With r²SCAN, we obtain for Ag6HfF12 [R-3] (remark: without LO-TO splitting) a highest optical phonon frequency at Γ of 591 cm⁻¹.
With r²SCAN, we obtain for tetragonal Mo5Si3 [I4/mcm] (remark: without LO-TO splitting) a highest optical phonon frequency at Γ of 483 cm⁻¹.
Calculations on YAlO3 [Imma] with r²SCAN (remark: without LO-TO splitting) yield a highest optical phonon frequency at Γ of 777 cm⁻¹.
Calculations on MgAlO(PO4) [P2_1/c] with r²SCAN (remark: without LO-TO splitting) yield a highest optical phonon frequency at Γ of 1218 cm⁻¹.
With r²SCAN, we obtain for KY(BH4)4 [Cmcm] (remark: has imaginary modes; without LO-TO splitting) a highest optical phonon frequency at Γ of 2585 cm⁻¹.
Calculations on AlWO4 [C2/m] with r²SCAN+U (remark: without LO-TO splitting) yield a highest optical phonon frequency at Γ of 895 cm⁻¹.
Calculations on ScInSe2 [R3m] with r²SCAN+rVV10 (remark: has imaginary modes; without LO-TO splitting) yield a highest optical phonon frequency at Γ of 277 cm⁻¹.
Calculations on GaSnF4 [C2/m] with r²SCAN (remark: has imaginary modes; without LO-TO splitting) yield a highest optical phonon frequency at Γ of 538 cm⁻¹.
Calculations on CeY4N5 [I4/m] with r²SCAN (remark: without LO-TO splitting) yield a highest optical phonon frequency at Γ of 453 cm⁻¹.
With r²SCAN, we obtain for NdGa3(BO3)4 [R32] (remark: without LO-TO splitting) a highest optical phonon frequency at Γ of 1341 cm⁻¹. In the lab, it shows a highest zone-centre phonon of 1333 cm⁻¹ (powder, IR absorption in KBr).
With r²SCAN, we obtain for Y3MgAlS7 [P6_3] (remark: without LO-TO splitting) a highest optical phonon frequency at Γ of 479 cm⁻¹.
With r²SCAN+rVV10, we obtain for LaCuSb2 [P4/nmm] (remark: without LO-TO splitting) a highest optical phonon frequency at Γ of 174 cm⁻¹.